Simulation summary

With HSE06, we obtain for the (11-20) Ag2Ba2AsSb surface [P-6m2] (9.4 Å thick) a calculated smallest direct gap of 1.028 eV.

Calculations on the (010) surface of K4ThO4 [C2/m] (3.7 Å film) with HSE06 yield a calculated smallest direct gap of 2.111 eV.

Calculations on a nanosheet of CaOCl [C2/m] (2-layer) with r²SCAN+D3(BJ) yield a calculated smallest direct gap of 3.764 eV.

With r2SCAN, we obtain for CaSnN2 [R-3m] a calculated smallest direct gap of 2.132 eV. In experiments on it, the band gap is 2.3 eV (UV-vis diffuse reflectance).

With HSE12s, we obtain for the (11-20) Ag2KRbTe2 surface [P-3m1] (9.5 Å thick) a calculated smallest direct gap of 2.317 eV.

Calculations on a sheet of H3OBr [R3m] (2 layers) with HSEsol yield a calculated smallest direct gap of 5.905 eV.

With vdW-DF-C09, we obtain for the (100) surface of BaAg2SnS2Se2 [C2] (8.2 Å film) a calculated smallest direct gap of 1.295 eV.

Calculations on Lu2TlF7 [Cmmm] with HISS yield a calculated smallest direct gap of 7.354 eV.

Calculations on the (110) RbSb2 surface [C2/m] (8.0 Å thick) with HSE06 yield a calculated smallest direct gap of 1.111 eV.

Calculations on the (001) K2SbBr5 surface [C2] (15.7 Å thick) with HSE06 yield a calculated smallest direct gap of 2.214 eV.

With HSE06, we obtain for ThSrCl6 [R-3] a calculated smallest direct gap of 6.732 eV.

Calculations on the (001) PbSr2 surface [Pnma] (15.1 Å thick) with r2SCAN (remark: doubtful: the gap is so narrow that the bands may be crossed or inverted) yield a calculated smallest direct gap of 0.118 eV.

Calculations on the (110) ZrNH surface [F-43m] (7.0 Å thick) with HISS yield a calculated smallest direct gap of 3.033 eV.

Calculations on the (100) surface of RbLiCl2 [P4/nmm] (7.1 Å film) with HSE12s yield a calculated smallest direct gap of 6.037 eV.

Calculations on a nanosheet of Zr2Hf3S4Se6 [Cm] (1 layer thick) with HSE06+D3 yield a calculated smallest direct gap of 1.455 eV.

Calculations on the (001) surface of MgZnS2 [Pnma] (6.9 Å film) with r2SCAN yield a calculated smallest direct gap of 3.424 eV.

Calculations on the (100) GeSi3 surface [P-4m2] (9.7-Å-thick slab passivated with hydrogen) with HSEsol yield a calculated smallest direct gap of 1.606 eV.

With mTASK, we obtain for a nanosheet of Si2Se [Cmcm] (1 layer thick) a calculated smallest direct gap of 0.928 eV.

Calculations on Al2In3N2P3 [Imm2] with HSE06 yield a calculated smallest direct gap of 1.026 eV.

Calculations on the (100) surface of Na2ZnPH [P21/m] (12.0 Å film) with r2SCAN yield a calculated smallest direct gap of 1.393 eV.

Calculations on a nanosheet of Bi2Sb4SeTe8 [Cm] (1 layer thick) with HSEsol yield a calculated smallest direct gap of 1.297 eV.

With r2SCAN, we obtain for the (001) surface of LiAlH4 [I41/a] (10.4 Å film) a calculated smallest direct gap of 4.961 eV.

With MVS, we obtain for GaLiSi2O6 clinopyroxene [C2/c] a calculated smallest direct gap of 5.984 eV.

With optB88-vdW, we obtain for the (001) surface of TaNO [C2/m] (19.2 Å film) a calculated smallest direct gap of 1.887 eV. Experimentally, bulk TaNO (C2/m) has a smallest direct gap of 2.59 eV (powder, optical).